crystal & symmetry & system & functional & remark & result & experimental value \\
\hline
CuAl6 & C2/m & (100) surface, 5.6 Å film & EAM (force field) & - & surface energy 1.0 J/m2 & - \\
willemite-II Si$_3$N$_4$ & I$\bar{4}$3d & neutral O in an interstitial position, 56 atoms per supercell & PBEsol & - & largest shift of a host atom 0.528 Å & - \\
NaAgClBr & R3m & (11-20) surface, 6.2 Å film & HSE06 & - & calculated band gap 3.9 eV & - \\
InBPSb & R3m & neutral P-site vacancy, 28 atoms per supercell & r2SCAN & - & net spin moment of the cell 1 μB; largest spin moment on one atom 0.305 μB & - \\
alpha-GeSe & - & 2D sheet, 1 monolayer & PBE & - & ionization energy 4.5 eV & GeSe (orthorhombic (GeS-type, Pnma)): ionisation energy 5.47 eV (photoemission) \\
La$_3$PTe$_2$ & I4/mmm & (110) surface, 12.7-Å-thick slab & r2SCAN & doubtful: it includes the strain energy of another functional's geometry & surface energy 0.4 J/m2 & - \\
Sn$_3$Si$_5$C$_4$ & Pm & - & r2SCAN & - & mean distance from Sn to its nearest neighbour 2.482 Å & - \\
NiCo$_2$Mo$_2$Si$_4$ & P3m1 & - & PBEsol & - & lattice constant a 3.746 Å; lattice constant c 9.959 Å; density 6.596 g/cm³; mean distance to the nearest neighbour 2.313 Å; shortest distance between two atoms 2.277 Å & - \\
VMoNi4 & C2/m & (110) surface, 9.8 Å film & PBE & - & work function 4.5 eV & - \\
SiGe$_7$ & Cmm2 & P incorporated on the Ge sublattice (site 4 of 4), biaxial ε$_∥$ = -1% on (110), doping level 1/28 & PBE & - & calculated gap between filled and empty levels 0.000 eV & - \\
Cd$_2$PdPt & C2/m & neutral Cd-site vacancy, 36 atoms per supercell & r2SCAN & - & density of states within about 0.4 eV of the Fermi level 0.436 states/eV per atom & - \\
TiO$_2$ & Pnma & - & HSE06 & - & calculated band gap 4.8 eV & TiO2 (anatase, I41/amd): band gap 3.2 eV \\